Simulation summary

Hf4 N8 Rb1 Sc2 Ti1 [R-3m, no. 166] / r²SCAN / atomic volume: 12 Å³/atom
Mg3(SO4)2(SeO4) [I41/amd], (103) surface / r²SCAN / surface energy: 0.5 J m⁻²
Cu$_2$O (cuprous oxide) [Cmme, no. 67], (201) facet / r2SCAN+U+rVV10 / surface energy: 1.0 J m⁻²
Cl5 Cu1 K4 [C2/m, no. 12] / r²SCAN / formation energy: -1.9 eV atom⁻¹
Mg1 O6 Sr1 Ta1 Y1 [P-1, no. 2] / a hybrid's calculation of manganese's light (HSE06 ΔSCF on r2SCAN+U's structure, scaled to measurement) / E$_{em}$(Mn²⁺): 1.6 eV
N1 Te1 Zr1 [R-3m, no. 166] / r²SCAN / computed band gap: 0.0 eV
C1 S1 Tm2 [R-3m, no. 166] / r2SCAN+rVV10 / bulk modulus B: 124 GPa
ordered W$_{0.375}$Mo$_{0.625}$ [Pmm2, no. 25] / r²SCAN / shear modulus μ: 139 GPa / E: 360 GPa
Ga2 Se5 [C2/m, no. 12] / vdW-DF-cx / atomic volume: 24 Å³/atom
Bi7 Cu7 Na1 O8 Ru1 Se8 [Pm, no. 6] / r²SCAN / atomic volume: 18 Å³/atom
TiSi2O6 [P43212] / r²SCAN / atomic volume: 17 Å³/atom
F8 Ga3 K1 [P4/nmm, no. 129] / r2SCAN+rVV10 / atomic volume: 14 Å³/atom
As1 Cu1 Rb2 [Cmcm, no. 63] / r²SCAN / bulk modulus B: 20 GPa
Ag2 Ge1 Ra1 S4 [P3$_1$21, no. 152] / r2SCAN+rVV10 (remark: another defect is cheaper) / lowest antisite pair formation energy: 2.62 eV
As2 K4 Zn1 [R-3m, no. 166] / r2SCAN+rVV10 / formation energy: -0.6 eV atom⁻¹
YGaO3 [Pnma] / HSE06 with spin-orbit coupling / computed band gap: 4.7 eV